Calculated properties

formula  symmetry  system  method  remark  result  measured
LaLuSi₂O₇  C2, No. 5  +2.25% [100]/[010] shear strain  r2SCAN  doubtful  reciprocal of the direction-averaged inverse hole effective mass 1.971 m₀  -
HfMoN₂  P6̄m2, No. 187  -  r2SCAN+rVV10  -  calculated band gap Eg 0.00 eV  -
SiGe7  Pmm2  -  PBE  -  density ρ 4.772 g/cm³; ⟨dNN⟩ 2.459 angstrom; cell length a 4.043 angstrom; cell parameter along the b axis 8.087 angstrom; lattice constant c 5.710 angstrom; average Si-site bond length (4 nearest neighbors) 2.438 angstrom  -
Zn₄SSe₂Te  Pmm2, No. 25  -2% strain applied along the [100] axis  PBEsol  -  calculated minimum direct band gap 0.938 eV  -
Zr2HfCN2  I4/mmm  -  PET-OMat-S (machine-learned potential)  -  bulk elastic modulus 236 GPa  -
anatase hafnium(IV) oxide  -  (001)-plane biaxial strain: -1%  GW (G0W0 from PBE)  -  calculated minimum direct band gap 6.686 eV  unstrained HfO2 (phase not stated): smallest direct gap 5.9 eV
MgCd3Zn2O6  P3m1  P3m1 order with 0% unlike pairs  MACE-MPA-0 (machine-learned potential)  -  E_f -1.51 eV/atom  -
PbNbCSn  P3m1, No. 156  lattice fixed to that of PbTiCSn  PBE  -  calculated band gap Eg 0.00 eV  -
TaWAs₂Cl₂  P6̄m2, No. 187  at a pressure of 8 GPa  r2SCAN+D3(BJ)  -  V/N 17.0 Å³ per atom  -
LiAg2P  Fm-3m  -  PBEsol  -  density ρ 6.959 g/cm³; ⟨dNN⟩ 2.699 angstrom; cell length a 6.233 angstrom; average P-site bond length (8 nearest neighbors) 2.699 angstrom  -
GaHg  P2₁3, No. 198  -2% strain applied along the [001] axis  PBE  doubtful  total energy per atom referenced to zero strain -1.037 meV atom⁻¹  -
ScGa₂AlO₆  R3, No. 146  -  PBE  -  V/N 10.3 Å³ per atom  -
β-anhydrous magnesium chloride  P3̄m1, No. 164  (0001)-plane biaxial strain: +1.5%  r2SCAN+D3(BJ)  -  reciprocal of the direction-averaged inverse hole effective mass 1.310 m₀; total energy per atom referenced to zero strain 2.770 meV atom⁻¹; direction-averaged in-plane stress σip (positive for tension) 1.311 GPa  -
Pb₂HfTiO₆  P4/mmm, No. 123  -  PBE  -  V/N 13.5 Å³ per atom  -
rhombohedral elemental antimony  -  +2% strain applied along the [112̄0] axis  PET-OMAD-S (machine-learned potential)  -  V/N 30.0 Å³ per atom  unstrained Sb (R-3m): volume 30.20 Å³/atom (diffraction)
CoPt₄Pd₃Si₈  Pm, No. 6  +2.4% strain applied along the [100] axis  LDA  -  density of states N(E) averaged over approximately EF ± 0.4 eV 0.262 states/eV per atom  -